Calculated properties

CdZn2SeTe2 (P3m1) by TPSSh => theoretical energy band gap 0.9 eV
Tl2SeCl4Br2 (I4/mmm) by HSE06 => theoretical energy band gap 2.9 eV
ordered RbZn0.5Hg0.5F3 (Fm-3m) by LDA => theoretical energy band gap 1.5 eV
Co5AlSi4 (P4/mmm) by PBEsol+DMFT => theoretical energy band gap 0.0 eV
MgLa2ZrO6 (R-3) by HSE06 => theoretical energy band gap 6.1 eV
Na2NiSnO4 (P2/m), spins up-up-down by MS-PBEl => theoretical energy band gap 1.5 eV
AuRhSe2 (P6_3/mmc), +4.5% shear, axes [0001] and [11-20] by LC-ωPBE => theoretical energy band gap 5.1 eV
Na4CdAs2 (R-3m), -1.2% biaxial strain in the (0001) plane by GW (G0W0@r2SCAN) => theoretical energy band gap 1.4 eV
Cu3In2 (P-3m1) by HSE06 => theoretical energy band gap 0.0 eV
Ag2GeS3 (Cmc2_1) by LC-ωPBE => theoretical energy band gap 6.9 eV; vs experimental value: optical gap 2.04 eV (extrapolated as for an indirect gap, at an unstated temperature, by diffuse reflectance, on a polycrystalline sample)
CsZnCdBO3Cl2 (R3), at 1 GPa by r2SCAN => theoretical energy band gap 3.7 eV
CuTaNbSb3 (I2_12_12_1) by HSE06 => theoretical energy band gap 0.0 eV
ordered In0.6Al0.4As0.4Sb0.6 (Cm), (001)-plane biaxial strain: +2%, cell clamped out of plane by HSE06 => theoretical energy band gap 0.6 eV
C18Br6 (Fdd2), pressurized to 4.5 GPa by HSE06+D3(BJ) => theoretical energy band gap 1.7 eV
C15H10O2 (P-1), pressurized to 1 GPa by SCC-DFTB+LJ (tight binding) => theoretical energy band gap 2.2 eV
scheelite-type RbReO4 by evGW@r2SCAN => theoretical energy band gap 8.4 eV